Computed values

Within r²SCAN, PbSe₆SnZr₂ (R3̄) is found to have a lightest principal electron mass of 1.24 mₑ, an effective electron mass m_n* in the direction of largest mass of 1.63 mₑ, an energy separation to the next conduction band at the CBM of 0.29 eV, a minimum energy separation to the next conduction band for states near the CBM of 0.06 eV, a magnitude of the exchange splitting of the conduction band edge of 0.00 eV and a lowest hole effective mass in any crystal direction of 0.84 mₑ. Within r²SCAN, Ag₂AuP₆Sn₅ (Cm) is found to have a K_0 of 62 GPa. Within r2SCANh, La2CuAlO6 (R-3) is found to have a computed E_g (direct) of 2.23 eV, a density of 6.89 g/cm3 and a signed distance to the hull of all other phases (positive above) of 40 meV atom⁻¹. A (001) slab of AlAsBeKP (Imm2) was studied in r2SCAN+rVV10 (remark: may be polar), where its surface energy per unit area equals 1.0 J/m^2. Within r2SCAN+rVV10, the (110) surface of Bi2O3 (Iba2) is found to have a surface energy per unit area of 0.4 J/m^2. Within HSE, Cu3Au3Sn4Si6P12 (R3m) is found to have a computed energy gap of 0.4 eV. dysprosium fluorosulfide (P4/nmm) (start: r²SCAN) was studied in GW (G₀W₀@r2SCAN) (remark: 4f levels left out), where its computed energy gap equals 2.9 eV. As₂CdMgP₂Si₂ (P1) (carriers: holes) was studied in full matrix elements in PBEsol, on HSE06's bands, where its hole mobility μ_h (full matrix elements) equals 290 cm2/V·s. Within DD-r2SCANH, beryllium diphosphide (Pna2₁) is found to have a computed energy gap of 2.1 eV. tantalum dioxide (C2/m) was studied in r2SCAN+rVV10, where its computed E_g (direct) equals 0.28 eV. In experiments on TaO2 (P42/mnm), the band gap is 0.3 eV (film, spectroscopic ellipsometry). Within r²SCAN, AlAsCdGe₃SSi₃ (Cm) is found to have a r2SCAN-BTE phonon thermal conductivity at 300 K, maximised over all directions of 19.15 W/m-K and a lattice thermal conductivity enhancement on isotopic purification at 300 K (r2SCAN) of 7.4 %. ScGaTi2NbSbO12 (Cm) (gap: G0W0, wavelength: 193, period: 100, width: 30, height: 150) was studied in Meep, on r2SCAN with the gap of G₀W₀@r2SCAN, where its wire-grid extinction ratio (ER) at λ = 193 nm equals 38.1 dB and its optical transmission through the wire-grid polarizer (WGP) at 193 nm equals 25 %. Within r2SCAN+rVV10, S₂Sb₂Se (Pnma) is found to have an effective hole mass m_h* along the direction of largest mass of 1.47 mₑ, an energy separation between the highest and second-highest valence bands at the VBM k-point of 0.22 eV, a smallest energy separation to the next band among states near the valence band maximum of 0.00 eV and an abs(E_v↑ − E_v↓) of 0.00 eV. GaSbS (Pnma) was studied in r2SCAN+rVV10, where its computed energy gap equals 1.3 eV. NiAs-type magnesium sulfide (P6₃/mmc) was studied in evGW0 from r2SCAN, where its lowest direct quasiparticle bandgap at the evGW₀ level equals 5.70 eV. Within r²SCAN, B₃BeSSc₃ (P3m1) (spin-orbit: if heavy) is found to have a phonon-limited resistivity at 300 K along the most conductive direction (r2SCAN, with any spin-orbit correction) of 28.55 μΩ-cm, a maximum-to-minimum directional resistivity ratio from r2SCAN with any spin-orbit coupling correction of 2.02, a phonon-limited resistivity at 77 K from the Ziman formula (r2SCAN, including any spin-orbit correction) of 1.50 μΩ-cm, a relative temperature coefficient of the electron-phonon resistivity, d(ln ρ)/dT, at 300 K of 0.494 % per K, a Drude momentum relaxation time of electrons at 300 K in r2SCAN, with any spin-orbit coupling correction included of 11.3 fs and a plasma frequency (r2SCAN, with any SOC correction) of 3.55 eV. Within HSE, AgAuB₂Be₄Cu₈S₂₀Si₄ (I4̄) is found to have a computed energy gap of 3.0 eV. Cs₂MgSnTe₄ (C2/c) was studied in r2SCAN+rVV10, where its K_0 equals 18 GPa. Within r²SCAN, AlI₃La₂ (P4/nmm) is found to have an atomic volume of 36 A^3/atom. CdCs₆Pb₆Tl₆ (R3̄) was studied in r²SCAN, where its K_0 equals 14 GPa. Within r2SCAN+rVV10, Ag3SnGe3SiP6 (Fmm2) is found to have a net magnetic moment μ of 0.0 μB/atom. BaGeSi (Pnma) was studied in r²SCAN, where its formation enthalpy equals -0.5 eV per atom. Within r²SCAN, Fe₄Nb₃Sb₄Zn (R3m) is found to have a density of 8.22 g/cm3, an E_coh of 4.22 eV per atom and a DOS at E_F of 0.511 per eV per atom. Within r2SCAN+rVV10, LaRhS₃ (Pnma) is found to have a formation enthalpy of -1.6 eV per atom. Within HSE, La3Ga5O12 (Pm) is found to have an atomic volume of 12 A^3/atom. A (101̄7) slab of ScV₂MoC₃H (R3m) was studied in r²SCAN, where its surface energy per unit area equals 1.4 J/m^2. N₄Sc₃Zr₂ (R3̄m) was studied in linear response in r2SCAN, where its λ_e-ph equals 0.39. Ge₄O₁₈Si₅ (C2) was studied in r²SCAN, where its clamped-ion dielectric permittivity ε(∞) equals 2.62, its minimum optical phonon frequency at q = 0 equals 46 cm^-1 and its maximum phonon frequency ω_max at Γ (with NAC) equals 1233 cm^-1. Lu2Mo4O15 (P21/c) was studied in r²SCAN, where its r2SCAN-BTE phonon thermal conductivity at 300 K, maximised over all directions equals 1.37 W/m-K. Mg₁₉N₁₈Zn₈ (I4/mmm) (gap: own, wavelength: 193, period: 100, width: 30, height: 150) was studied in r2SCAN, with independent particles, where its 193 nm refractive index (RI) of the film equals 1.65 and its extinction coefficient κ of the film at a wavelength of 193 nm equals 1.30. Within r2SCAN+rVV10, Cd3Zn5Br16 (C2) is found to have an atomic volume of 30 A^3/atom. Ca₃GeSe₄ (R3̄m) was studied in r2SCAN+rVV10, where its net magnetic moment μ equals 0.0 μB/atom.